First-principles data

DFT-PBEsol gives FeIr2Rh in I-4m2 a volume of 13 Å³/atom.
B3PW91 gives a Hg-on-In substitution in CrInBaF6 in P3m1, no. 156 (1/6 substitution) a calculated widest gap near the Fermi level of 2.504 eV, a calculated gap between filled and empty levels of 1.614 eV and a largest spin moment on one atom of 2.848 μB.
r2SCANh gives LiCaUF8 in I-4 (remark: doubtful) a calculated widest gap near the Fermi level of 2.498 eV.
HISS gives Cu9Co4Ru in P-6m2, no. 187 a density of states within about 0.4 eV of the Fermi level of 0.297 states/eV per atom, a spin polarisation near the Fermi level of -18.97 % and a largest spin moment on one atom of 1.905 μB.
r2SCAN+rVV10 gives Ba2ZnO3 in C2/c a formation energy of -2.5 eV/atom.
MACE-MPA-0 (machine-learned potential) gives an Al-on-In substitution (next to 1 P and 3 Sb) in ordered In0.5Ga0.5P0.5Sb0.5 in Cm, no. 8 (1/9 substitution) a substitution energy of -0.4 eV.
DFT-PBEsol predicts that a Bi-on-W substitution in Mo6WNb in P4/mmm, no. 123 (1/4 substitution) has a lattice constant a of 4.474 Å, a lattice constant c of 6.320 Å, a mean distance from the doped site to its 8 nearest neighbours of 2.822 Å and a change in volume per atom of 1.390 %.
rev-vdW-DF2 gives the (110) face of Sn3ZnMg4 in P4/mmm, no. 123 (4.5 Å thick film) a work function of 4.2 eV.
DFT-PBEsol predicts that a neutral Si-on-Ni antisite (site 3 of 3) in Ca2Ni4InSi3 in P-4m2 (30-atom cell) has a density of states within about 0.4 eV of the Fermi level of 0.528 states/eV per atom.
r2SCAN+D3(BJ)-ATM predicts that a Si-on-O substitution (site 6 of 8) in bismuth niobate in P-1, no. 2 (1/16 substitution) (remark: doubtful) has a calculated widest gap near the Fermi level of 1.088 eV. In the lab, undoped BiNbO4 (P-1) shows a band gap of 3.36 eV (powder, diffuse reflectance).
DFT-PBEsol predicts that the neutral H interstitial in lithium hexafluoroplatinate(IV) in P4_2/mnm, no. 136 (36 atoms per supercell) has a net spin moment of the cell of 1 μB and a largest spin moment on one atom of 0.283 μB.
DFT-r2SCAN predicts that the (010) surface of KZrSe2F in P21/m (3.8 Å film) has a mean distance to the nearest neighbour of 2.290 Å, a distance between the film's outermost nuclei of 3.179 Å and a shortest distance between two atoms of 1.955 Å.
r2SCAN+SOC gives Ga7P6Sb in R3m, no. 160 a calculated gap between filled and empty levels of 0.064 eV.
WC predicts that Rb3KC4O4 in Amm2 has a mean electron effective mass of 0.62 m_e.
PET-OMat-S (machine-learned potential) gives a neutral As vacancy (site 1 of 2) in Ga5As2Sb3 in Cm (30-atom cell, from the pure elements) (remark: doubtful: a label or description may not fit the structure that was computed) a formation energy of 2.6 eV.
DFT-r2SCAN predicts that the (001) face of platinum disulfide in Fd-3m, no. 227 (12.5 Å thick film) has a calculated smallest direct gap of 0.283 eV.
HSE12s predicts that the (100) face of trinickel aluminide in Pmmn, no. 59 (8.1 Å thick film) has a work function of 4.8 eV.
DFT-r2SCAN gives Na4CoO4 in P-1 (remark: not the ground state) a lattice constant a of 5.653 Å, a lattice constant b of 5.672 Å and a lattice constant c of 8.592 Å.
DFT-PBEsol predicts that Pt2HfScLa in F222, no. 22 has a volume of 22 Å³/atom.
DFT-PBEsol predicts that a K-on-Cs substitution in cesium octafluororhenate(VII) in P4/nmm, no. 129 (1/4 substitution) has a substitution energy of 0.3 eV.
HSEsol gives the (11-20) surface of CsSrBr3 in R3c (8.4 Å film) a calculated smallest direct gap of 5.347 eV.
DFT-PBEsol predicts that LiLuTe2 in P-3m1 has a bulk modulus of 36 GPa.
DFT-r2SCAN predicts that the (001) face of FeSbSe in P2_1/c, no. 14 (11.3 Å thick film) (remark: doubtful) has a surface energy of 0.6 J/m2.
mBEEF gives an I-on-Te substitution (next to 3 Cu and 1 Sn) in SnCu2Te3 in Cm, no. 8 (1/15 substitution) (remark: doubtful: it includes the strain energy of another functional's geometry) a substitution energy of 0.4 eV.
DFT-PBEsol gives a Hf-on-Pt substitution in Pt2B in P6_3/mmc, no. 194 (doped with 6.25% hafnium) a density of states within about 0.4 eV of the Fermi level of 0.410 states/eV per atom.
DFT-r2SCAN gives K2NiF4-type ZrBa2O4 a calculated widest gap near the Fermi level of 3.568 eV and a calculated gap between filled and empty levels of 3.568 eV.
OFR2 gives a neutral vacancy on the Ag sublattice (site 2 of 2) in SnAg2Sb in P2_1/m, no. 11 (32-atom simulation cell, with respect to the elemental phases) (remark: doubtful: it includes the strain energy of another functional's geometry) a formation energy of 0.3 eV.
DFT-r2SCAN gives Au5Ni13Li2 in P1, no. 1 (two dopants in close proximity) (remark: doubtful) an interaction energy of the pair (negative for attraction) of -0.001 eV.
r2SCAN+SOC gives ordered Si0.5Ge0.5 in Pmma, no. 51 a calculated smallest direct gap of 0.633 eV.
r2SCAN+D3(BJ)-ATM predicts that the (100) surface of In3AsSSe2 in Pmn21 (4.1 Å film) has an electron affinity of 3.7 eV.
DFT-HSE06 gives a neutral vacancy on the Cu sublattice (site 2 of 3) in Cu5NiPt2 in Pbam, no. 55 (32-atom simulation cell, with respect to the elemental phases) (remark: doubtful: it includes the strain energy of another functional's geometry) a formation energy of 1.3 eV.
mBEEF gives a neutral As vacancy in Ga3P2As in P63mc (36-atom cell) (remark: doubtful: the moment doesn't fit the electron count, so bands are partly filled on this k-mesh) a calculated widest gap near the Fermi level of 0.482 eV and a calculated gap between filled and empty levels of 0.000 eV.